| compound | symmetry | system | functional | remark | result | measured |
|---|---|---|---|---|---|---|
| Cd$_2$SSe | P3m1, No. 156 | uniaxially strained by +1% along [11$\bar{2}$0] | PBE0@PBE | - | theoretical lowest direct band-gap energy E$_{dir}$ 2.309 eV | - |
| MnCo7 | Cmm2 | +2% uniaxial strain along [100] | PBE | - | longest Mn–X distance (X = first-shell neighbor) 2.551 Å; mean transverse normal strain -0.709 % | - |
| Si$_7$C | P3m1, No. 156 | uniaxially strained by +1.6% along [11$\bar{2}$0] | rev-vdW-DF2 | doubtful: it includes the strain energy of another functional's geometry | ΔE vs. the undeformed cell 2.161 meV/atom | - |
| MnCoSeTe | P3m1, No. 156 | uniaxially strained by +1.5% along [0001] | PBEsol | - | density of states within about 0.2 eV of the Fermi energy 0.806 states/eV per atom; Fermi velocity averaged over the Fermi surface 3.085 10⁵ m/s; spin polarisation in the vicinity of the Fermi level -5.98 %; maximum spin magnetic moment on a single atom 3.330 μ_B; ΔE vs. the undeformed cell 0.734 meV/atom; uniaxial stress σ (positive in tension) 1.027 GPa | - |
| LaPt$_4$In | F$\bar{4}$3m, No. 216 | - | PBEsol | - | mean atomic volume 18.5 Å3/atom | - |
| AlB7Sb8 | P-6m2 | - | PBE+D3(BJ) | - | calculated density 4.929 g/cm^3; mean nearest-neighbor separation 2.178 Å; a-axis lattice constant 7.615 Å; unit-cell edge length c 7.224 Å; d$_{avg}$ (Sb site to first-shell neighbours) 2.172 Å | - |
| Pb$_2$NiN$_2$ | I4/mmm, No. 139 | - | RPBE | - | density of states within about 0.2 eV of the Fermi energy 0.769 states/eV per atom | - |
| Pt$_8$GeSi$_7$ | Pm, No. 6 | - | PBEsol | - | density of states within about 0.4 eV of the Fermi energy 0.254 states/eV per atom | - |
| cubic perovskite strontium stannate | - | - | r2SCAN | - | mean atomic volume 13.5 Å3/atom | SrSnO3 (Pnma): volume = 13.13 Å³/atom (diffraction) |
| Y2TaNbO8 | C222 | +2.4% uniaxial strain along [001], other dimensions held | PBE | - | ΔE vs. the undeformed cell 5.745 meV/atom; uniaxial stress σ (positive in tension) 5.389 GPa | - |
| SnGeSi2O8 | P2/m | +2% uniaxial strain along [010] | r2SCAN | - | theoretical lowest direct band-gap energy E$_{dir}$ 2.693 eV | - |
| BiInSe$_3$ | - | free-standing 2D crystal, under an in-plane biaxial strain of +3% | PBE+rVV10L | doubtful | IP 5.98 eV | - |
| In$_4$BP$_5$ | Cm, No. 8 | - | PBE | - | theoretical bandgap 0.29 eV | - |
| CoNi$_2$Si$_6$ | Immm, No. 71 | (001) biaxial strain, ε = +1.5% | PBEsol | - | mean atomic volume 13.0 Å3/atom | - |
| HfTiSe$_4$ | - | free-standing 2D crystal, under an in-plane biaxial strain of +2.25% | LDA+SOC | - | density of states within about 0.2 eV of the Fermi energy 0.113 states/eV per atom | - |
| HfCo2 | Fd-3m | - | PBEsol | - | density of states within about 0.2 eV of the Fermi energy 1.325 states/eV per atom; spin polarisation in the vicinity of the Fermi level -0.04 %; maximum spin magnetic moment on a single atom 0.234 μ_B | - |
| Mo4S4SeTe3 | Pm | -0.5% biaxial strain in the (001) plane | PBE+D3(BJ) | - | harmonic mean of the directional hole effective masses 2.565 m0; ΔE vs. the undeformed cell 0.769 meV/atom; mean in-plane stress (negative in compression) -1.066 GPa | - |
| Fe$_2$CoPt | Pmm2, No. 25 | (001) biaxial strain, ε = -0.8% | PBE+rVV10L | - | theoretical bandgap 0.00 eV | - |
| FeSi-type ruthenium monosilicide | P2$_1$3, No. 198 | - | PBE | - | mean atomic volume 13.3 Å3/atom | - |
| Sn2PtSSe5 | - | sheet, +3% biaxial strain in its plane | PBE0@PBE | - | theoretical lowest direct band-gap energy E$_{dir}$ 2.687 eV | - |
| IrPd$_2$Au$_3$ | C2/m, No. 12 | (100) biaxial strain, ε = -0.8% | PBEsol | - | density of states within about 0.2 eV of the Fermi energy 0.917 states/eV per atom; ΔE vs. the undeformed cell 1.796 meV/atom; mean in-plane stress (negative in compression) -2.220 GPa | - |
| WSbF | P$\bar{6}$m2, No. 187 | pressure: 1 GPa | LDA | - | theoretical bandgap 0.00 eV | - |
| HfVO$_4$ | Pmc2$_1$, No. 26 | uniaxially strained by -0.5% along [001] | MACE-MPA-0 (machine-learned potential) | - | mean atomic volume 18.9 Å3/atom | - |
| NaSr$_3$BiO$_6$ | R$\bar{3}$c, No. 167 | uniaxially strained by +1.2% along [1$\bar{1}$00] | MACE-MPA-0 (machine-learned potential) | - | ΔE vs. the undeformed cell 0.625 meV/atom; uniaxial stress σ (positive in tension) 1.039 GPa | - |
| LaScFe$_4$ | F$\bar{4}$3m, No. 216 | - | PBE | - | density of states within about 0.2 eV of the Fermi energy 1.100 states/eV per atom; spin polarisation in the vicinity of the Fermi level -24.21 %; maximum spin magnetic moment on a single atom 1.927 μ_B | - |
| Te$_2$SiO$_6$ | P2$_1$/c, No. 14 | - | PBEsol | - | calculated density 5.154 g/cm^3; mean nearest-neighbor separation 1.816 Å; a-axis lattice constant 5.092 Å; unit cell dimension b 6.740 Å; unit-cell edge length c 8.652 Å; interaxial angle β in the conventional cell 124.6 degrees | - |
| MgZnO$_2$ | P$\bar{6}$m2, No. 187 | uniaxially strained by -0.8% along [0001] | rigid-ion Morse (force field) | - | ΔE vs. the undeformed cell 0.486 meV/atom; uniaxial stress σ (positive in tension) -1.798 GPa | - |
| hcp Cu | P63/mmc | -2% biaxial strain in the (0001) plane | EAM (force field) | - | ΔE vs. the undeformed cell 8.284 meV/atom; mean in-plane stress (negative in compression) -5.891 GPa | - |
| LiZr2S4 | C2/m | -2.4% biaxial strain in the (100) plane | r2SCAN | - | density of states within about 0.2 eV of the Fermi energy 0.298 states/eV per atom; ΔE vs. the undeformed cell 13.20 meV/atom; mean in-plane stress (negative in compression) -4.423 GPa | - |
| Cu$_2$Cd$_2$N | P4/mmm, No. 123 | pressure: 3 GPa | PBE | - | density of states within about 0.2 eV of the Fermi energy 0.352 states/eV per atom | - |
| AlCoO$_3$ | Pm$\bar{3}$m, No. 221 | - | SevenNet-l3i5 (machine-learned potential) | - | min. optical phonon freq. at Γ (imag. as negative) -416.6 cm^-1 | - |
| Ge5STe4 | I4/mmm | - | PW91 | doubtful: the gap is so narrow that the bands may be crossed or inverted | theoretical bandgap 0.09 eV | - |